Simulation summary

* CeIn<sub>3</sub> (Pm-3m): r2SCAN+D4 lattice constant a 4.678 Å; vs experimental value: a = 4.69 Å (single crystal, powder X-ray diffraction)
* marcasite iron ditelluride: rVV10 lattice constant a 5.339 Å, lattice constant b 6.347 Å, lattice constant c 3.940 Å; vs experimental value: a = 5.26 Å (ε, oP6, on the paper's own axes)
* B2 AuSc: HSE06 lattice constant a 3.393 Å; vs experimental value: a = 3.37 Å (CsCl type, 298 K)
* Magnéli phase O<sub>9</sub>V<sub>5</sub> (P-1): r2SCAN+rVV10 lattice constant a 5.468 Å, lattice constant b 6.965 Å, lattice constant c 8.346 Å, cell angle α 69.40 degrees, cell angle β 74.99 degrees, cell angle γ 70.65 degrees; vs experimental value: a = 5.47 Å (four-circle X-ray diffraction, on the paper's own axes)
* rock-salt HfC (Fm-3m): r2SCAN-L lattice constant a 4.651 Å; vs experimental value: a = 4.638 Å (fcc)
* ZnSeO3 (Pbca): LAK lattice constant a 6.281 Å, lattice constant b 12.107 Å, lattice constant c 7.279 Å; vs experimental value: a = 6.225, b = 11.976, c = 7.188 Å (diffraction, on the paper's own axes)
* CaIrO3 (Cmcm): rev-vdW-DF2 lattice constant a 3.187 Å, lattice constant b 9.751 Å, lattice constant c 7.295 Å; vs experimental value: a = 3.136, b = 9.882, c = 7.299 Å (205 K, diffraction, on the paper's own axes)
* AlB2-type LuB2 (P6/mmm): BLYP lattice constant a 3.255 Å, lattice constant c 3.760 Å; vs experimental value: a = 3.246, c = 3.704 Å (hexagonal)
* terbium indate (P6<sub>3</sub>cm): r2SCANh lattice constant a 6.296 Å, lattice constant c 12.253 Å; vs experimental value: a = 6.319, c = 12.295 Å (hexagonal YMnO3 type)
* pyrochlore yttrium dititanate (Fd-3m): LDA lattice constant a 9.959 Å; vs experimental value: a = 10.09 Å (pyrochlore, X-ray diffraction)
* zinc-blende gallium nitride (F-43m): HSE06+D3 lattice constant a 4.465 Å; vs experimental value: a = 4.52 Å (cubic, 300 K)
* hcp rhenium: PBE0 lattice constant a 2.750 Å, lattice constant c 4.445 Å; vs experimental value: a = 2.76, c = 4.458 Å (powder X-ray diffraction)
* Ba6SbB3S12 (P21/c): MS2 lattice constant a 12.975 Å, lattice constant b 21.166 Å, lattice constant c 8.449 Å, cell angle β 101.81 degrees
* BaIn<sub>2</sub>La<sub>2</sub>S<sub>7</sub> (Pbam): HSE06 lattice constant a 11.662 Å, lattice constant b 12.481 Å, lattice constant c 4.074 Å
* perovskite potassium nickel trifluoride (Pm-3m): HSE06 lattice constant a 4.031 Å; vs experimental value: a = 4.013 Å (E2_1 (perovskite type))
* Ba<sub>3</sub>S<sub>7</sub>Zr<sub>2</sub> (P4<sub>2</sub>/mnm): r2SCAN0 lattice constant a 7.106 Å, lattice constant c 25.415 Å; vs experimental value: a = 7.071, c = 25.418 Å (n=2 Ruddlesden-Popper, tetragonal, single crystal, 100 K, single-crystal X-ray diffraction)
* erbium orthoferrite (Pnma): r2SCAN+D4 lattice constant a 5.565 Å, lattice constant b 7.538 Å, lattice constant c 5.201 Å; vs experimental value: a = 5.593, b = 7.602, c = 5.269 Å (295 K, powder XRD, on the paper's own axes)
* Ag<sub>2</sub>KPS<sub>4</sub> (I-42m): RPBE lattice constant a 6.709 Å, lattice constant c 8.902 Å; vs experimental value: a = 6.647, c = 8.169 Å (diffraction)
* GdPd (Cmcm): vdW-DF2 lattice constant a 3.930 Å, lattice constant b 11.115 Å, lattice constant c 4.632 Å; vs experimental value: a = 3.736, b = 10.55, c = 4.548 Å (diffraction, on the paper's own axes)
* CsCl-type cesium auride: r2SCAN+rVV10 lattice constant a 4.190 Å; vs experimental value: a = 4.258 Å (single crystal, single-crystal structure refinement)
* Co<sub>2</sub>FeGa (Fm-3m): revPBE+D3 lattice constant a 5.648 Å; vs experimental value: a = 5.737 Å (L2_1)
* LuMnO3 (P63cm): r²SCAN lattice constant a 6.007 Å, lattice constant c 11.387 Å; vs experimental value: a = 6.046, c = 11.394 Å (hexagonal YMnO3 type)
* Tl3AsS4 (Pnma): r2SCAN-L lattice constant a 9.072 Å, lattice constant b 11.007 Å, lattice constant c 9.238 Å; vs experimental value: a = 8.894, b = 10.855, c = 9.079 Å (diffraction, on the paper's own axes)
* tetragonal CsPb2Br5 (I4/mcm): RPBE lattice constant a 8.956 Å, lattice constant c 17.047 Å; vs experimental value: a = 8.476, c = 15.197 Å (powder XRD)
* CdCeCsSe<sub>3</sub> (Cmcm): RPBE lattice constant a 4.523 Å, lattice constant b 16.869 Å, lattice constant c 11.753 Å; vs experimental value: a = 4.388, b = 15.758, c = 11.424 Å (153 K, diffraction, on the paper's own axes)
* L10 IrNb: PBEsol lattice constant a 2.840 Å, lattice constant c 3.857 Å; vs experimental value: a = 2.848, c = 3.863 Å (diffraction)
* zinc-blende boron phosphide (F-43m): LDA lattice constant a 4.491 Å; vs experimental value: a = 4.538 Å
* InBr3 (C2/m): r²SCAN lattice constant a 6.815 Å, lattice constant b 11.793 Å, lattice constant c 6.941 Å; vs experimental value: a = 6.646, b = 11.641, c = 6.633 Å (diffraction, on the paper's own axes)
* CuRbS<sub>3</sub>Zr (Cmcm): PBEsol lattice constant a 3.721 Å, lattice constant b 14.576 Å, lattice constant c 9.698 Å; vs experimental value: a = 3.76 Å (single crystal, 293 K, single-crystal X-ray diffraction, on the paper's own axes)
* sodium sulfite (P-3): HSE06 lattice constant a 5.474 Å, lattice constant c 6.154 Å; vs experimental value: a = 5.451, c = 6.152 Å (hexagonal)
* enargite-type copper thiophosphate: HSEsol lattice constant a 7.198 Å, lattice constant b 6.261 Å, lattice constant c 6.009 Å; vs experimental value: a = 7.282, b = 6.339, c = 6.075 Å (diffraction, on the paper's own axes)
* BPt<sub>2</sub> (P6<sub>3</sub>/mmc): B3LYP lattice constant a 2.975 Å, lattice constant c 10.440 Å